DFT results

orthorhombic Cd3SeTe2 in Imm2, biaxial ε_∥ = +1.5%, (010) plane; PET-MAD-S 1.6 (machine-learned potential); mean atomic volume 33.6 Å^3/atom
perovskite KZnF3; HSE06@PBE; computed E_g (direct) 7.885 eV
hexagonal Na3Sb in P63/mmc; PBE+D2; computed band gap 0.69 eV; vs measured: band gap 1.1 eV (hexagonal, Na3As type, n-type)
rhombohedral LaNi3 in R-3m, -2% strain applied along the [1-100] axis; DFT (PBEsol); mean atomic volume 14.5 Å^3/atom; vs measured: unstrained LaNi3 (R-3m): volume 15.56 Å³/atom (diffraction)
orthorhombic HFeSe2 in Pnnm, biaxial ε_∥ = +1.5%, (100) plane; MACE-MPA-0 (machine-learned potential); elastic strain energy 2.482 meV per atom; mean in-plane normal stress in the tension-positive convention 1.769 GPa
orthorhombic Al3B5C in Amm2, biaxial ε_∥ = +1.5%, (001) plane; DFT-LDA; DOS near E_F (about ±0.2 eV) 0.178 states/eV per atom
fcc Ni, in the ferromagnetic phase; TPSS; DOS near E_F (about ±0.4 eV) 1.465 states/eV per atom; degree of spin polarisation around E_F -72.44 %; largest local magnetic moment (spin contribution) 0.704 μB; vs measured: Ni (fcc, Fm-3m): ordered moment 0.6 μB (for Ni, 0 K, neutron diffraction)
MgZn3Te4 in I-42m; HSE06@PBE; computed band gap 2.34 eV; vs measured: MgZn3Te4 (alloy, F-43m): band gap 2.4 eV (UV-vis-NIR transmittance)